DFT results

According to r²SCAN+SOC, substitutional Sb on the Si site (site 1 of 2) in NbTi$_{2}$Si$_{2}$C$_{5}$ in P3m1 (sublattice concentration 1/8) has an energy of substitution of 2.80 eV. According to LAK, Ba$_{2}$Sr$_{2}$RhAu in P$\bar{4}$m2 (remark: doubtful: it includes the strain energy of another functional's geometry) has an enthalpy of formation of -0.39 eV atom⁻¹. At the r²SCAN+rVV10 level, a neutral Mo monovacancy in VMoF$_{6}$ in R$\bar{3}$ (pure-element reservoirs, 32-atom supercell) shows a formation energy E$_{f}$ of 3.09 eV. At the HISS level, a (101)-oriented surface of NbAu$_{2}$Zn$_{3}$ in P4/mmm (11.1 Å thick layer) shows a N(E) within ~0.2 eV of E$_{F}$ of 0.374 states/eV per atom. Experiment gives bulk VMoC (hexagonal) a band gap of 0 eV (a metal, no gap). According to HSEsol, the (11-20) surface of VMoC in P3m1 (4.4 Å film) has a calculated bandgap of 0.00 eV. According to PET-MAD-S 1.6 (machine-learned potential), Li$_{2}$RaSnSe$_{4}$ in I$\bar{4}$2m has a lowest zone-centre optic mode frequency (negative when imaginary) of 52.86 cm⁻¹. According to r2SCAN, the (11-20) surface of ZrAuIn in P63mc (9.1 Å film) has a surface energy per unit area of 1.62 J m-2. At the r²SCAN+D3(BJ) level, NbSn2PtTe8 in P2/m shows a N(E) within ~0.4 eV of E$_{F}$ of 0.510 states/eV per atom. In experiments on undoped SrSnO3 (Pnma), the band gap is 4.1 eV. At the r²SCAN+rVV10 level, substitutional In on the Sn site in orthorhombic strontium stannate in Pnma (x_In = 25%) shows a calculated largest energy gap near the Fermi level of 2.755 eV and a calculated E$_{LUMO}$ − E$_{HOMO}$ of 0.000 eV. According to r2SCAN, In$_{2}$Al$_{6}$SnSb$_{7}$ in Imm2 (distant dopant pair) (remark: doubtful: the reference from which the result counts may be unsound) has a pair interaction energy E$_{int}$ (negative values indicate attraction) of -0.217 eV. According to PET-OMat-S (machine-learned potential), IrNi$_{6}$Ag$_{5}$ in Immm has an enthalpy of formation of 0.26 eV atom⁻¹. According to r2SCAN, substitutional Ge on the Si site (site 4 of 7) in Si$_{6}$C in I$\bar{4}$m2 (x_Ge = 4.17%) has a N(E) within ~0.4 eV of E$_{F}$ of 0.038 states/eV per atom. According to r2SCAN, neutral interstitial O in MnAl$_{5}$ in P$\bar{6}$2m (Mn-rich case, periodic cell with 36 atoms) (remark: doubtful: the cells may be in different spin or electronic states, so their differences needn't come from the stated change) has a formation energy E$_{f}$ of -3.27 eV. According to r2SCAN, substitutional Co on the Cr site in TaCrB$_{4}$ in P6/mmm (sublattice concentration 1/4) (remark: doubtful) has a N(E) within ~0.4 eV of E$_{F}$ of 0.246 states/eV per atom, an electron spin polarization in an energy window around E$_{F}$ of -7.65 %, a total spin magnetic moment of the cell of 9.207 μ_B and a maximum local spin moment of 2.457 μ_B. According to r²SCAN+rVV10, substitutional Cl on the S site (site 2 of 3) in Mo$_{3}$VS$_{6}$Se$_{2}$ in P$\bar{6}$m2 (sublattice concentration 1/18) (remark: doubtful) has an energy of substitution of 1.08 eV. According to r²SCAN+SOC, substitutional Cd on the Ag site in NiAgCu$_{2}$In$_{2}$ in P3m1 (sublattice concentration 1/6) has a N(E) within ~0.4 eV of E$_{F}$ of 0.323 states/eV per atom. According to r2SCAN, Mn substituting for Ni (10-fold site) in VNi5In in P4/mmm (1 in 20) has an energy of substitution of 0.44 eV. At the PBEsol level, a (100) thin film of Ta$_{4}$Rh$_{5}$ (≈8-Å-thick layer, film plane {110} in the underlying cubic frame, outermost Rh exchanged for Ru) shows a mean NN distance of 2.553 Å, a separation of the outermost nuclei along the surface normal of 7.150 Å and a d$_{NN}$ between a substituted site and the rest of the film of 2.490 Å. According to MACE-MPA-0+D3(BJ) (machine-learned potential), Ba2SiO2S2 in P21/m has an enthalpy of formation of -2.45 eV atom⁻¹. According to optPBE-vdW, substitutional S on the Se site (next to 1 Mo and 2 Ti) in a sheet of Ti$_{2}$ZrMoSe$_{8}$ (sublattice concentration 1/16) has a N(E) within ~0.4 eV of E$_{F}$ of 0.445 states/eV per atom, an electron spin polarization in an energy window around E$_{F}$ of 15.86 %, a total spin magnetic moment of the cell of 3.542 μ_B and a maximum local spin moment of 1.235 μ_B. At the r2SCAN level, CaBiO$_{3}$ in C2/c shows a unit-cell parameter a of 10.48 Å, a unit-cell parameter b of 5.914 Å and a c of 10.02 Å. According to PBEsol, ScCo$_{2}$ZnGe$_{2}$ in P$\bar{3}$m1 (remark: without LO-TO splitting) has a top zone-centre optical mode of 280 cm⁻¹. At the rVV10 level, an isolated sheet of ZrSnSe$_{4}$ in Imm2 (2 ML) shows an energy of cleavage of 0.44 J m-2. At the HSE06 level, substitutional In on the Ti site in anti-rutile dititanium nitride (sublattice concentration 1/16) shows an energy of substitution of 4.11 eV.